Computed values

crystal, symmetry, case, method, V/N [Å3/atom], measured
LaLuSe2F2, "Amm2, No. 38", -, GGA-PBEsol, 23.1, -
MgZn2S2Te, "P3m1, No. 156", -, r²SCAN, 23.5, -
YPt3Ga4, P4/mmm, -, r²SCAN, 18.1, -
Rb2Li2TeSe, "Imma, No. 74", +2% strain applied along the [001] axis, r2SCAN+D4+SOC, 29.7, -
barium lanthanum oxide Ba3LaO4, "C2/m, No. 12", "biaxial ε∥ = -4.5%, (001) plane", GGA-PBEsol, 18.3, -
silver cadmium iodide, "P-42m, No. 111", -, PET-MAD-S 1.6 (machine-learned potential), 38.1, -
Ti-Rh compound TiRh7, "Fm-3m, No. 225", "biaxial ε∥ = +3%, (001) plane", HSE, 14.0, -
aluminum selenide, "R-3c, No. 167", -, HSE, 20.4, Al2Se3 (Cc): volume = 24.63 Å³/atom (diffraction)
magnesium beryllium carbide MgBeC4, "Cmmm, No. 65", -, r²SCAN, 11.3, -
GeSi5C2, "Pmm2, No. 25", +1.2% strain applied along the [100] axis, r²SCAN, 15.0, -
Sc-Ir-Ru-Tl compound Sc6IrRu3Tl2, "I4mm, No. 107", -, PET-OMat-S (machine-learned potential), 18.8, -
barium strontium tin nitride BaSr2SnN, "P4/mmm, No. 123", -, HSE, 30.5, -